Calculated properties

β-Ta (P42/mnm) was studied in DFT-r2SCAN, where its Drude plasma frequency calculated with r2SCAN equals 1.86 eV, its ρ(300 K) for 8 nm × 8 nm wire from r2SCAN equals 194.2 micro-ohm cm, its Ziman resistivity ρe-ph at T = 77 K (r²SCAN) equals 37.74 micro-ohm cm, its Drude momentum relaxation time at room temperature calculated with r²SCAN equals 7.1 fs, its phonon-limited (1/ρ)(dρ/dT) at room temperature from r2SCAN equals 0.349 % per K and its electrical resistivity anisotropy ratio (max/min) equals 1.30. Experiment gives Ta (Im-3m) a plasma energy of 7.2 eV (295 K, Drude fit).
Within the bands' velocities (r2SCAN, with PBEsol's spin-orbit correction), tetragonal Lu2Cu2In (No. 127) is found to have a Drude plasma frequency calculated with r2SCAN of 4.28 eV.
Within DFT-r2SCAN, cubic Lu3Ni6Al2 (No. 229) is found to have a Drude plasma frequency calculated with r2SCAN of 2.44 eV, a ρ(300 K) for 8 nm × 8 nm wire from r2SCAN of 78.4 micro-ohm cm, a Ziman resistivity ρe-ph at T = 77 K (r²SCAN) of 5.92 micro-ohm cm, a Drude scattering time τ at room temperature of 19.7 fs, a phonon-limited (1/ρ)(dρ/dT) at room temperature from r2SCAN of 0.371 % per K and a ρ_max/ρ_min over crystal directions in r2SCAN of 1.00.
Nb2C (P-3m1) was studied in DFT-r2SCAN, where its Drude plasma frequency calculated with r2SCAN equals 3.12 eV, its ρ(300 K) for 8 nm × 8 nm wire from r2SCAN equals 51.9 micro-ohm cm, its Ziman resistivity ρe-ph at T = 77 K (r²SCAN) equals 2.51 micro-ohm cm, its Drude momentum relaxation time at room temperature calculated with r²SCAN equals 21.6 fs, its phonon-limited (1/ρ)(dρ/dT) at room temperature from r2SCAN equals 0.415 % per K and its ρ_max/ρ_min over crystal directions in r2SCAN equals 1.19.
Within DFT-r2SCAN, Sm2Pd3Si5 (Ibam) is found to have a Drude plasma frequency calculated with r2SCAN of 3.51 eV, a ρ(300 K) for 8 nm × 8 nm wire from r2SCAN of 36.6 micro-ohm cm, a Ziman resistivity ρe-ph at T = 77 K (r²SCAN) of 3.95 micro-ohm cm, a Drude momentum relaxation time at room temperature calculated with r²SCAN of 14.0 fs, a phonon-limited (1/ρ)(dρ/dT) at room temperature from r2SCAN of 0.380 % per K and a ρ_max/ρ_min over crystal directions in r2SCAN of 2.30.
Within DFT-r2SCAN, Y2Rh3In5 (Cmc21) is found to have a Drude plasma frequency calculated with r2SCAN of 3.05 eV, a ρ(300 K) for 8 nm × 8 nm wire from r2SCAN of 40.1 micro-ohm cm, a Ziman resistivity ρe-ph at T = 77 K (r²SCAN) of 13.18 micro-ohm cm, a Drude momentum relaxation time at room temperature calculated with r²SCAN of 8.2 fs, a phonon-limited (1/ρ)(dρ/dT) at room temperature from r2SCAN of 0.345 % per K and an electrical resistivity anisotropy ratio (max/min) of 5.50.
monoclinic Nb8GaC4 (No. 12) was studied in DFT-r2SCAN, where its Drude plasma frequency calculated with r2SCAN equals 2.80 eV, its ρ(300 K) for 8 nm × 8 nm wire from r2SCAN equals 65.3 micro-ohm cm, its Ziman resistivity ρe-ph at T = 77 K (r²SCAN) equals 9.32 micro-ohm cm, its Drude momentum relaxation time at room temperature calculated with r²SCAN equals 8.1 fs, its temperature coefficient of the phonon-limited resistivity at room temperature equals 0.398 % per K and its ρ_max/ρ_min over crystal directions in r2SCAN equals 2.18.
Within the bands' velocities (r2SCAN, with PBEsol's spin-orbit correction), tetragonal In4As3Te (No. 121) is found to have a Drude plasma frequency calculated with r2SCAN of 3.51 eV.
Within DFT-r2SCAN, CsCl-type LiAg is found to have a Drude plasma frequency calculated with r2SCAN of 7.74 eV, a ρ(300 K) for 8 nm × 8 nm wire from r2SCAN of 16.5 micro-ohm cm, a ρph(77 K) from Ziman's resistivity formula of 1.49 micro-ohm cm, a Drude momentum relaxation time at room temperature calculated with r²SCAN of 10.7 fs, a phonon-limited (1/ρ)(dρ/dT) at room temperature from r2SCAN of 0.362 % per K and a ρ_max/ρ_min over crystal directions in r2SCAN of 1.00.
CsIrP (P4/nmm) was studied in the bands' velocities (r2SCAN, with PBEsol's spin-orbit correction), where its Drude plasma frequency calculated with r2SCAN equals 2.94 eV.
Within DFT-r2SCAN, Ca5Au2 (C2/c) is found to have a Drude plasma frequency calculated with r2SCAN of 3.01 eV, a ρ(300 K) for 8 nm × 8 nm wire from r2SCAN of 54.3 micro-ohm cm, a Ziman resistivity ρe-ph at T = 77 K (r²SCAN) of 8.01 micro-ohm cm, a Drude scattering time τ at room temperature of 14.4 fs, a phonon-limited (1/ρ)(dρ/dT) at room temperature from r2SCAN of 0.344 % per K and a ρ_max/ρ_min over crystal directions in r2SCAN of 1.26.
Within DFT-r2SCAN, Li4CaGa (Imma) (remark: relaxed again into space group Imma) is found to have a Drude plasma frequency calculated with r2SCAN of 3.79 eV, a ρ(300 K) for 8 nm × 8 nm wire from r2SCAN of 48.9 micro-ohm cm, a Ziman resistivity ρe-ph at T = 77 K (r²SCAN) of 5.54 micro-ohm cm, a Drude momentum relaxation time at room temperature calculated with r²SCAN of 10.1 fs, a phonon-limited (1/ρ)(dρ/dT) at room temperature from r2SCAN of 0.367 % per K and a ρ_max/ρ_min over crystal directions in r2SCAN of 1.91.
Within the bands' velocities (r2SCAN, with PBEsol's spin-orbit correction), anti-CdI2-type tantalum hemicarbide is found to have a Drude plasma frequency calculated with r2SCAN of 2.73 eV.
monoclinic ordered W0.2Mo0.8 (No. 12) was studied in DFT-r2SCAN, where its Drude plasma frequency calculated with r2SCAN equals 8.05 eV, its ρ(300 K) for 8 nm × 8 nm wire from r2SCAN equals 12.3 micro-ohm cm, its Ziman resistivity ρe-ph at T = 77 K (r²SCAN) equals 0.64 micro-ohm cm, its Drude momentum relaxation time at room temperature calculated with r²SCAN equals 13.0 fs, its phonon-limited (1/ρ)(dρ/dT) at room temperature from r2SCAN equals 0.380 % per K and its ρ_max/ρ_min over crystal directions in r2SCAN equals 1.10.
Within DFT-r2SCAN, monoclinic YPt8As2 (No. 12) is found to have a Drude plasma frequency calculated with r2SCAN of 3.47 eV, a ρ(300 K) for 8 nm × 8 nm wire from r2SCAN of 46.6 micro-ohm cm, a Ziman resistivity ρe-ph at T = 77 K (r²SCAN) of 11.06 micro-ohm cm, a Drude momentum relaxation time at room temperature calculated with r²SCAN of 7.9 fs, a temperature coefficient of the phonon-limited resistivity at room temperature of 0.344 % per K and a ρ_max/ρ_min over crystal directions in r2SCAN of 2.68.
boron carbide (B13C2) was studied in DFT-r2SCAN, where its Drude plasma frequency calculated with r2SCAN equals 3.24 eV, its ρ(300 K) for 8 nm × 8 nm wire from r2SCAN equals 42.9 micro-ohm cm, its Ziman resistivity ρe-ph at T = 77 K (r²SCAN) equals 0.97 micro-ohm cm, its Drude momentum relaxation time at room temperature calculated with r²SCAN equals 9.9 fs, its phonon-limited (1/ρ)(dρ/dT) at room temperature from r2SCAN equals 0.682 % per K and its ρ_max/ρ_min over crystal directions in r2SCAN equals 2.25.
Within DFT-r2SCAN, orthorhombic ordered Cu2Se2.5S0.5 (No. 59) is found to have a Drude plasma frequency calculated with r2SCAN of 3.08 eV, a ρ(300 K) for 8 nm × 8 nm wire from r2SCAN of 79.8 micro-ohm cm, a Ziman resistivity ρe-ph at T = 77 K (r²SCAN) of 17.39 micro-ohm cm, a Drude momentum relaxation time at room temperature calculated with r²SCAN of 6.0 fs, a temperature coefficient of the phonon-limited resistivity at room temperature of 0.348 % per K and a ρ_max/ρ_min over crystal directions in r2SCAN of 1.54.
Within DFT-r2SCAN, hexagonal Sm2NiP2 (No. 194) is found to have a Drude plasma frequency calculated with r2SCAN of 2.61 eV, a ρ(300 K) for 8 nm × 8 nm wire from r2SCAN of 56.5 micro-ohm cm, a ρph(77 K) from Ziman's resistivity formula of 5.41 micro-ohm cm, a Drude momentum relaxation time at room temperature calculated with r²SCAN of 18.5 fs, a phonon-limited (1/ρ)(dρ/dT) at room temperature from r2SCAN of 0.375 % per K and a ρ_max/ρ_min over crystal directions in r2SCAN of 2.53.
Within DFT-r2SCAN, BaRh5As3 (Cmcm) is found to have a Drude plasma frequency calculated with r2SCAN of 1.96 eV, a ρ(300 K) for 8 nm × 8 nm wire from r2SCAN of 106.9 micro-ohm cm, a Ziman resistivity ρe-ph at T = 77 K (r²SCAN) of 18.51 micro-ohm cm, a Drude momentum relaxation time at room temperature calculated with r²SCAN of 11.9 fs, a phonon-limited (1/ρ)(dρ/dT) at room temperature from r2SCAN of 0.357 % per K and a ρ_max/ρ_min over crystal directions in r2SCAN of 1.50.
rhombohedral Sc2VCo3 (No. 166) was studied in DFT-r2SCAN, where its Drude plasma frequency calculated with r2SCAN equals 4.33 eV, its ρ(300 K) for 8 nm × 8 nm wire from r2SCAN equals 24.7 micro-ohm cm, its Ziman resistivity ρe-ph at T = 77 K (r²SCAN) equals 1.81 micro-ohm cm, its Drude momentum relaxation time at room temperature calculated with r²SCAN equals 15.1 fs, its temperature coefficient of the phonon-limited resistivity at room temperature equals 0.387 % per K and its ρ_max/ρ_min over crystal directions in r2SCAN equals 1.45.
Within DFT-r2SCAN, tetragonal Zr4NbC5 (No. 139) is found to have a Drude plasma frequency calculated with r2SCAN of 4.35 eV, a ρ(300 K) for 8 nm × 8 nm wire from r2SCAN of 30.2 micro-ohm cm, a Ziman resistivity ρe-ph at T = 77 K (r²SCAN) of 2.82 micro-ohm cm, a Drude momentum relaxation time at room temperature calculated with r²SCAN of 9.7 fs, a phonon-limited (1/ρ)(dρ/dT) at room temperature from r2SCAN of 0.440 % per K and a ρ_max/ρ_min over crystal directions in r2SCAN of 1.34.
Within DFT-r2SCAN, orthorhombic Hf4InC2 (No. 63) is found to have a Drude plasma frequency calculated with r2SCAN of 3.59 eV, a ρ(300 K) for 8 nm × 8 nm wire from r2SCAN of 31.1 micro-ohm cm, a Ziman resistivity ρe-ph at T = 77 K (r²SCAN) of 5.45 micro-ohm cm, a Drude momentum relaxation time at room temperature calculated with r²SCAN of 10.4 fs, a phonon-limited (1/ρ)(dρ/dT) at room temperature from r2SCAN of 0.397 % per K and a ρ_max/ρ_min over crystal directions in r2SCAN of 2.47.
Ti3GeC2 (P63/mmc) was studied in DFT-r2SCAN, where its Drude plasma frequency calculated with r2SCAN equals 4.22 eV, its ρ(300 K) for 8 nm × 8 nm wire from r2SCAN equals 28.6 micro-ohm cm, its Ziman resistivity ρe-ph at T = 77 K (r²SCAN) equals 1.83 micro-ohm cm, its Drude momentum relaxation time at room temperature calculated with r²SCAN equals 16.3 fs, its phonon-limited (1/ρ)(dρ/dT) at room temperature from r2SCAN equals 0.427 % per K and its ρ_max/ρ_min over crystal directions in r2SCAN equals 1.40.
Within DFT-r2SCAN, orthorhombic ordered Mg0.5Zn0.5Ga (No. 62) is found to have a Drude plasma frequency calculated with r2SCAN of 5.67 eV, a ρ(300 K) for 8 nm × 8 nm wire from r2SCAN of 24.6 micro-ohm cm, a Ziman resistivity ρe-ph at T = 77 K (r²SCAN) of 3.27 micro-ohm cm, a Drude momentum relaxation time at room temperature calculated with r²SCAN of 8.7 fs, a temperature coefficient of the phonon-limited resistivity at room temperature of 0.352 % per K and a ρ_max/ρ_min over crystal directions in r2SCAN of 2.64.
tetragonal ordered W0.5Mo0.5 (No. 129) was studied in DFT-r2SCAN, where its Drude plasma frequency calculated with r2SCAN equals 7.36 eV, its ρ(300 K) for 8 nm × 8 nm wire from r2SCAN equals 18.2 micro-ohm cm, its Ziman resistivity ρe-ph at T = 77 K (r²SCAN) equals 0.71 micro-ohm cm, its Drude momentum relaxation time at room temperature calculated with r²SCAN equals 14.7 fs, its phonon-limited (1/ρ)(dρ/dT) at room temperature from r2SCAN equals 0.377 % per K and its ρ_max/ρ_min over crystal directions in r2SCAN equals 1.00.
Within the bands' velocities (r2SCAN, with PBEsol's spin-orbit correction), orthorhombic CaIrSn2 (No. 63) is found to have a Drude plasma frequency calculated with r2SCAN of 3.72 eV.
monoclinic La3Cu2Ge4 (No. 12) was studied in DFT-r2SCAN, where its Drude plasma frequency calculated with r2SCAN equals 2.69 eV, its ρ(300 K) for 8 nm × 8 nm wire from r2SCAN equals 67.0 micro-ohm cm, its Ziman resistivity ρe-ph at T = 77 K (r²SCAN) equals 12.45 micro-ohm cm, its Drude momentum relaxation time at room temperature calculated with r²SCAN equals 9.8 fs, its phonon-limited (1/ρ)(dρ/dT) at room temperature from r2SCAN equals 0.353 % per K and its ρ_max/ρ_min over crystal directions in r2SCAN equals 4.25.
MgAg6Sn (P4/mmm) was studied in the bands' velocities (r2SCAN, with PBEsol's spin-orbit correction), where its Drude plasma frequency calculated with r2SCAN equals 7.15 eV.
orthorhombic YSc2O4 (No. 63) was studied in DFT-r2SCAN, where its Drude plasma frequency calculated with r2SCAN equals 2.85 eV, its ρ(300 K) for 8 nm × 8 nm wire from r2SCAN equals 36.1 micro-ohm cm, its ρph(77 K) from Ziman's resistivity formula equals 4.41 micro-ohm cm, its Drude momentum relaxation time at room temperature calculated with r²SCAN equals 10.6 fs, its phonon-limited (1/ρ)(dρ/dT) at room temperature from r2SCAN equals 0.440 % per K and its ρ_max/ρ_min over crystal directions in r2SCAN equals 7.23.
Within DFT-r2SCAN, Y5ZnTe4 (I4/m) is found to have a Drude plasma frequency calculated with r2SCAN of 2.39 eV, a ρ(300 K) for 8 nm × 8 nm wire from r2SCAN of 77.6 micro-ohm cm, a Ziman resistivity ρe-ph at T = 77 K (r²SCAN) of 10.03 micro-ohm cm, a Drude momentum relaxation time at room temperature calculated with r²SCAN of 15.9 fs, a phonon-limited (1/ρ)(dρ/dT) at room temperature from r2SCAN of 0.350 % per K and a ρ_max/ρ_min over crystal directions in r2SCAN of 1.23.
Within DFT-r2SCAN, BaMg2Pb2 (P4/nmm) is found to have a Drude plasma frequency calculated with r2SCAN of 4.27 eV, a ρ(300 K) for 8 nm × 8 nm wire from r2SCAN of 42.9 micro-ohm cm, a Ziman resistivity ρe-ph at T = 77 K (r²SCAN) of 5.15 micro-ohm cm, a Drude momentum relaxation time at room temperature calculated with r²SCAN of 11.6 fs, a phonon-limited (1/ρ)(dρ/dT) at room temperature from r2SCAN of 0.342 % per K and an electrical resistivity anisotropy ratio (max/min) of 28.70.
Within the bands' velocities (r2SCAN, with PBEsol's spin-orbit correction), Y3HfAs4 (Cmmm) is found to have a Drude plasma frequency calculated with r2SCAN of 3.98 eV.